Q: What does PET-MAD-S 1.6 (machine-learned potential) give for Sc2HfIr2 in P-3m1?
A: The elastic constant C44 is 59.74 GPa, the Poisson's ratio (Hill average) is 0.339, the longitudinal speed of sound in a polycrystal is 4.160 km/s, the transverse speed of sound in a polycrystal is 2.051 km/s and the elastic Debye temperature is 253.3 K.

Q: What does SevenNet-l3i5 (machine-learned potential) give for CsRbLi2Te2 in P4mm?
A: The elastic constant C44 is 8.19 GPa, the Poisson's ratio (Hill average) is 0.262, the longitudinal speed of sound in a polycrystal is 2.491 km/s, the transverse speed of sound in a polycrystal is 1.415 km/s and the elastic Debye temperature is 144.4 K.

Q: What does PET-OMat-S (machine-learned potential) give for GaAl6BN8 in P-4m2?
A: The elastic constant C44 is 178.7 GPa, the Poisson's ratio (Hill average) is 0.229, the Vickers hardness (empirical estimate) is 19.98 GPa, the longitudinal speed of sound in a polycrystal is 10.18 km/s, the transverse speed of sound in a polycrystal is 6.038 km/s and the elastic Debye temperature is 920.0 K.

Q: What does DFT-PBEsol give for TiAuCuZn in F-43m?
A: The elastic constant C44 is 84.14 GPa, the Drude plasma energy (mean over directions) is 3.629 eV, the resistivity times mean free path, ρλ (mean over directions) is 15.95 10⁻¹⁶ Ω m² and the Poisson's ratio (Hill average) is 0.399.

Q: What does PET-OMAD-S (machine-learned potential) give for Al2SiSe in I-42d?
A: The elastic constant C44 is 38.37 GPa, the Poisson's ratio (Hill average) is 0.285, the longitudinal speed of sound in a polycrystal is 5.986 km/s, the transverse speed of sound in a polycrystal is 3.283 km/s and the elastic Debye temperature is 381.7 K.

Q: What does DFT-PBEsol give for Hg2MgSSe2 in P3m1?
A: The elastic constant C44 is 12.42 GPa, the Poisson's ratio (Hill average) is 0.375, the longitudinal speed of sound in a polycrystal is 3.339 km/s, the transverse speed of sound in a polycrystal is 1.492 km/s and the elastic Debye temperature is 167.6 K.

Q: What does SevenNet-0 (machine-learned potential) give for SrPt3Si2 in P6/mmm?
A: The elastic constant C44 is 34.72 GPa, the Poisson's ratio (Hill average) is 0.419, the longitudinal speed of sound in a polycrystal is 3.918 km/s, the transverse speed of sound in a polycrystal is 1.462 km/s and the elastic Debye temperature is 187.7 K.

Task: estimate the MACE-MPA-0 (machine-learned potential) result for NbNiAg in P6_3/mmc.
Answer: elastic constant C44 29.43 GPa, Poisson's ratio (Hill average) 0.368, longitudinal speed of sound in a polycrystal 5.139 km/s, transverse speed of sound in a polycrystal 2.349 km/s and elastic Debye temperature 318.6 K

Task: estimate the DFT-PBEsol result for Ti2NbAu in Fm-3m.
Answer: elastic constant C44 64.36 GPa, Drude plasma energy (mean over directions) 3.138 eV, resistivity times mean free path, ρλ (mean over directions) 18.59 10⁻¹⁶ Ω m², Poisson's ratio (Hill average) 0.321, longitudinal speed of sound in a polycrystal 5.052 km/s and transverse speed of sound in a polycrystal 2.592 km/s

Task: estimate the DFT-PBEsol result for Rh2NiInB in P4/mmm.
Answer: elastic constant C44 66.02 GPa, Drude plasma energy (mean over directions) 1.667 eV, Drude plasma energy (in the basal plane) 1.762 eV, Drude plasma energy (along c) 1.458 eV, resistivity times mean free path, ρλ (mean over directions) 65.94 10⁻¹⁶ Ω m² and resistivity times mean free path, ρλ (in the basal plane) 59.11 10⁻¹⁶ Ω m²

Q: What does DFT-PBEsol give for Ga3BN3As in P3m1?
A: The elastic constant C44 is 81.57 GPa, the Poisson's ratio (Hill average) is 0.239, the Vickers hardness (empirical estimate) is 15.73 GPa, the longitudinal speed of sound in a polycrystal is 7.219 km/s, the transverse speed of sound in a polycrystal is 4.229 km/s and the elastic Debye temperature is 609.6 K.

Q: What does PET-OMat-S (machine-learned potential) give for K3AuC4N4 in R3c?
A: The elastic constant C44 is 3.39 GPa, the Poisson's ratio (Hill average) is 0.436, the longitudinal speed of sound in a polycrystal is 2.844 km/s, the transverse speed of sound in a polycrystal is 0.956 km/s and the elastic Debye temperature is 117.7 K.

Task: estimate the PET-OMAD-S (machine-learned potential) result for Sc2In3Ga3N8 in P3m1.
Answer: elastic constant C44 52.49 GPa, Poisson's ratio (Hill average) 0.322, longitudinal speed of sound in a polycrystal 6.282 km/s, transverse speed of sound in a polycrystal 3.217 km/s and elastic Debye temperature 449.3 K

Q: What does PET-MAD-S 1.6 (machine-learned potential) give for CaZnPH in R-3m?
A: The elastic constant C44 is 45.84 GPa, the Poisson's ratio (Hill average) is 0.180, the longitudinal speed of sound in a polycrystal is 6.044 km/s, the transverse speed of sound in a polycrystal is 3.774 km/s and the elastic Debye temperature is 485.6 K.

Q: What does SevenNet-0 (machine-learned potential) give for MnPtCoNi5 in P4/mmm?
A: The elastic constant C44 is 90.31 GPa, the Poisson's ratio (Hill average) is 0.360, the longitudinal speed of sound in a polycrystal is 5.243 km/s, the transverse speed of sound in a polycrystal is 2.449 km/s and the elastic Debye temperature is 360.8 K.

Task: estimate the DFT (LDA) result for CdAlBiS in R3m.
Answer: elastic constant C44 17.76 GPa, Poisson's ratio (Hill average) 0.327, longitudinal speed of sound in a polycrystal 3.719 km/s, transverse speed of sound in a polycrystal 1.885 km/s and elastic Debye temperature 209.3 K

Q: What does DFT-PBEsol give for Cd4SSe2Te in R3m?
A: The elastic constant C44 is 12.85 GPa, the Poisson's ratio (Hill average) is 0.364, the longitudinal speed of sound in a polycrystal is 3.551 km/s, the transverse speed of sound in a polycrystal is 1.642 km/s and the elastic Debye temperature is 180.0 K.

Q: What does PET-OMAD-S (machine-learned potential) give for PbSi7 in R3?
A: The elastic constant C44 is 43.27 GPa, the Poisson's ratio (Hill average) is 0.236, the longitudinal speed of sound in a polycrystal is 5.341 km/s, the transverse speed of sound in a polycrystal is 3.138 km/s and the elastic Debye temperature is 384.1 K.

Q: What does PET-OMat-S (machine-learned potential) give for Ru4NiAl5 in P4/mmm?
A: The elastic constant C44 is 113.8 GPa, the Poisson's ratio (Hill average) is 0.278, the longitudinal speed of sound in a polycrystal is 6.474 km/s, the transverse speed of sound in a polycrystal is 3.591 km/s and the elastic Debye temperature is 502.7 K.

Q: What does PET-OMAD-S (machine-learned potential) give for platinum monoboride in P-3m1?
A: The elastic constant C44 is 69.06 GPa, the Poisson's ratio (Hill average) is 0.358, the longitudinal speed of sound in a polycrystal is 4.353 km/s, the transverse speed of sound in a polycrystal is 2.046 km/s and the elastic Debye temperature is 303.7 K.

Task: estimate the PET-OMat-S (machine-learned potential) result for Ca2LaS3 in P-3m1.
Answer: elastic constant C44 49.62 GPa, Poisson's ratio (Hill average) 0.238, longitudinal speed of sound in a polycrystal 5.615 km/s, transverse speed of sound in a polycrystal 3.294 km/s and elastic Debye temperature 376.9 K

Task: estimate the PET-OMat-S (machine-learned potential) result for CoCu3 in R-3m.
Answer: elastic constant C44 48.40 GPa, Poisson's ratio (Hill average) 0.330, longitudinal speed of sound in a polycrystal 5.077 km/s, transverse speed of sound in a polycrystal 2.557 km/s and elastic Debye temperature 377.7 K

As measured, SrCO3 (Pnma) has a longitudinal speed of sound of 5.3 km/s (isotropic average from Brillouin elastic constants) and a transverse speed of sound of 2.8 km/s (isotropic average from Brillouin elastic constants).
Task: estimate the SevenNet-0 (machine-learned potential) result for strontium carbonate in R3m.
Answer: elastic constant C44 19.52 GPa, Poisson's ratio (Hill average) 0.263, longitudinal speed of sound in a polycrystal 4.823 km/s, transverse speed of sound in a polycrystal 2.735 km/s and elastic Debye temperature 380.8 K

Task: estimate the PET-OMAD-S (machine-learned potential) result for Al2TeSe4 in I4/m.
Answer: elastic constant C44 22.04 GPa, Poisson's ratio (Hill average) 0.150, longitudinal speed of sound in a polycrystal 3.371 km/s, transverse speed of sound in a polycrystal 2.163 km/s and elastic Debye temperature 241.8 K

Task: estimate the PET-OMat-S (machine-learned potential) result for MnRh2Al3 in P4/mmm.
Answer: elastic constant C44 112.8 GPa, Poisson's ratio (Hill average) 0.259, longitudinal speed of sound in a polycrystal 6.135 km/s, transverse speed of sound in a polycrystal 3.499 km/s and elastic Debye temperature 488.5 K

Q: What does PET-OMAD-S (machine-learned potential) give for NiAs-type ScTe in P63/mmc?
A: The elastic constant C44 is 62.39 GPa, the Poisson's ratio (Hill average) is 0.319, the longitudinal speed of sound in a polycrystal is 4.103 km/s, the transverse speed of sound in a polycrystal is 2.114 km/s and the elastic Debye temperature is 242.5 K.

Q: What does DFT-PBEsol give for Al7P4Sb3 in R3m?
A: The elastic constant C44 is 30.94 GPa, the Poisson's ratio (Hill average) is 0.274, the Vickers hardness (empirical estimate) is 5.486 GPa, the longitudinal speed of sound in a polycrystal is 5.896 km/s, the transverse speed of sound in a polycrystal is 3.288 km/s and the elastic Debye temperature is 378.2 K.

Task: estimate the PET-OMat-S (machine-learned potential) result for Ga2Al2P3Sb in R3m.
Answer: elastic constant C44 35.05 GPa, Poisson's ratio (Hill average) 0.259, Vickers hardness (empirical estimate) 5.667 GPa, longitudinal speed of sound in a polycrystal 5.597 km/s, transverse speed of sound in a polycrystal 3.191 km/s and elastic Debye temperature 371.4 K

Task: estimate the SevenNet-0 (machine-learned potential) result for AgCu2GaO4 in I-42m.
Answer: elastic constant C44 23.22 GPa, Poisson's ratio (Hill average) 0.402, longitudinal speed of sound in a polycrystal 4.375 km/s, transverse speed of sound in a polycrystal 1.774 km/s and elastic Debye temperature 260.4 K

Q: What does MACE-MPA-0 (machine-learned potential) give for Ir2CuZn5 in I4/mmm?
A: The elastic constant C44 is 82.84 GPa, the Poisson's ratio (Hill average) is 0.338, the longitudinal speed of sound in a polycrystal is 4.494 km/s, the transverse speed of sound in a polycrystal is 2.225 km/s and the elastic Debye temperature is 310.3 K.

Task: estimate the MACE-MPA-0 (machine-learned potential) result for ZrAgSn in I4mm.
Answer: elastic constant C44 36.29 GPa, Poisson's ratio (Hill average) 0.386, longitudinal speed of sound in a polycrystal 3.602 km/s, transverse speed of sound in a polycrystal 1.551 km/s and elastic Debye temperature 188.6 K

Q: What does PET-OMat-S (machine-learned potential) give for ScHfZnGa in P4mm?
A: The elastic constant C44 is 72.29 GPa, the Poisson's ratio (Hill average) is 0.366, the longitudinal speed of sound in a polycrystal is 3.978 km/s, the transverse speed of sound in a polycrystal is 1.830 km/s and the elastic Debye temperature is 232.2 K.